Y<sub>4</sub>Se<sub>3</sub>STe<sub>2</sub> in C2
functional: DFT-PBEsol
compression modulus: 43 GPa

Sc<sub>6</sub>BiAs<sub>2</sub>Se<sub>3</sub> in C2/m
functional: HISS+SOC
computed band gap: 0.0 eV

Mg<sub>2</sub>CdZnO<sub>4</sub> in P-4m2
functional: DFT-PBEsol
remark: without LO-TO splitting
highest-frequency Γ mode without LO–TO splitting: 604 1/cm

Mg<sub>2</sub>SiO<sub>4</sub> (magnesium orthosilicate) in Fd-3m, -2.4% biaxial strain in the (001) plane
functional: HSE06+BSE
n at 589 nm including e–h interaction: 1.757
experimental value: unstrained Mg2SiO4 (forsterite, Pnma): refractive index 1.63 (at 589 nm, anisotropic crystal)

Al5AsSb4 in Imm2, at 2 GPa
functional: mBJ
computed band gap: 1.5 eV

TaHf<sub>2</sub>W<sub>3</sub> in P4/mmm
functional: PET-OMat-S (machine-learned potential)
polycrystalline shear modulus in the Voigt-Reuss-Hill approximation: 42.42 GPa
modulus of elasticity (Hill average): 118.0 GPa
stiffness matrix element C11: 230.4 GPa
stiffness matrix element C12: 167.4 GPa
stiffness matrix element C13: 149.6 GPa
stiffness matrix element C33: 230.6 GPa

Ga2Al2N3P in Cmm2
functional: DFT-r2SCAN
formation energy from the elements: -0.8 eV per atom

Bi<sub>2</sub>O<sub>2</sub>S (bismuth oxysulfide) in P-3m1
functional: DD-RSH-CAM
computed minimum direct band gap: 2.930 eV

CdCuAg<sub>4</sub> in C2/m
functional: DFT-r2SCAN
softest optical mode frequency at q = 0 (negative if unstable): 60.56 1/cm

YRu<sub>2</sub>Ge<sub>2</sub> in I4/mmm
functional: HISS
volume per atom: 17 A^3/atom
experimental value: volume 17.56 Å³/atom (diffraction)

Cd2HgZnSe3S in Pmm2, +2.4% biaxial strain in the (001) plane
functional: DFT-HSE06
remark: without LO-TO splitting
highest-frequency Γ mode without LO–TO splitting: 264 1/cm

TiNbWAl in P4mm, at 2.5 GPa
functional: DFT-r2SCAN
remark: without LO-TO splitting
highest-frequency Γ mode without LO–TO splitting: 320 1/cm

V<sub>3</sub>Al<sub>4</sub> in Immm
functional: DFT-HSE06
remark: without LO-TO splitting
highest-frequency Γ mode without LO–TO splitting: 423 1/cm

GaAl<sub>3</sub>N<sub>2</sub>Bi<sub>2</sub> in Cmm2, on the lattice of GaAl3N2Sb2
functional: DFT-r2SCAN
avg. NN distance r<sub>NN</sub>: 2.159 angstrom
mean bond length between the Bi site and its 5 nearest neighbours: 2.869 angstrom

CoRh<sub>2</sub>Ir in I-4m2
functional: DFT (LDA)
density of states within about 0.2 eV of the Fermi energy: 1.408 states/eV per atom
mean carrier speed at the Fermi energy: 3.513 10⁵ m/s
spin polarisation near the Fermi level: -5.62 %
highest spin moment of any atom: 1.374 μB

CaPr<sub>2</sub>S<sub>3</sub> in P-3m1
functional: DFT-PBEsol
magnetization M: 0.8 μB per atom

GeSn6C in P3m1, +2.4% biaxial strain in the (0001) plane
functional: DFT (LDA)
computed band gap: 0.0 eV

NiO<sub>2</sub> (nickel dioxide) in R-3m
functional: r²SCAN+D3(BJ)
remark: without LO-TO splitting
highest-frequency Γ mode without LO–TO splitting: 683 1/cm

tetragonal silicon disulfide in I-42d, -1.6% biaxial strain in the (100) plane
functional: DFT-r2SCAN
volume per atom: 22 A^3/atom
experimental value: unstrained SiS2 (I-42d): volume 21.34 Å³/atom (diffraction)

Ti<sub>4</sub>Zn in I4/mmm, +1.2% biaxial strain in the (100) plane
functional: MACE-MPA-0 (machine-learned potential)
strain-induced change in total energy: 3.008 meV per atom
mean in-plane stress (negative in compression): 2.386 GPa

Sc<sub>3</sub>InN<sub>4</sub> in I4/mmm
functional: DFT-HSE06
computed band gap: 1.6 eV

fcc gold, +0.75% uniaxial strain along [111]
functional: DFT-r2SCAN
remark: doubtful: the k-mesh, or the interpolation on it, may be too coarse
strain-induced change in total energy: -0.241 meV per atom
tension-positive uniaxial stress: -0.081 GPa

HfTiGe<sub>2</sub>C<sub>4</sub> in P3m1
functional: DFT-HSE06
computed minimum direct band gap: 2.081 eV
polycrystalline shear modulus in the Voigt-Reuss-Hill approximation: 62.63 GPa
modulus of elasticity (Hill average): 167.2 GPa
stiffness matrix element C11: 305.6 GPa
stiffness matrix element C12: 103.8 GPa
stiffness matrix element C13: 89.12 GPa

In<sub>5</sub>P<sub>2</sub>As<sub>3</sub> in C2
functional: GFN1-xTB (tight binding)
volume per atom: 27 A^3/atom

Gd3GaO in Pm-3m, -2.4% uniaxial strain along [001]
functional: MACE-MPA-0 (machine-learned potential)
remark: not the ground state
softest optical mode frequency at q = 0 (negative if unstable): 77.17 1/cm

Sc<sub>3</sub>CoAl<sub>3</sub>Ge<sub>2</sub> in P-62m
functional: DFT-HSE06
compression modulus: 110 GPa

YTaN<sub>2</sub> in P6<sub>3</sub>/mmc
functional: optB88-vdW
volume per atom: 12 A^3/atom

KLi<sub>6</sub>BiO<sub>6</sub> in R-3m
functional: DFT-r2SCAN
volume per atom: 11 A^3/atom
experimental value: volume 10.65 Å³/atom (293 K, diffraction)

TaRbOI2Br2 in C2
functional: rVV10
remark: doubtful
reciprocal of the direction-averaged inverse hole effective mass: 0.670 mₑ

YbMn2Sb2 in P-3m1
functional: DFT-HSE06
volume per atom: 27 A^3/atom
experimental value: volume 26.35 Å³/atom (diffraction)

TaMnIrAl in F-43m, +1.5% uniaxial strain along [111], other dimensions held
functional: LAK
strain-induced change in total energy: 4.148 meV per atom
tension-positive uniaxial stress: 6.206 GPa

Ag<sub>2</sub>HgGeSe<sub>3</sub>Te in Cm
functional: PET-OMAD-S (machine-learned potential)
formation energy from the elements: -0.1 eV per atom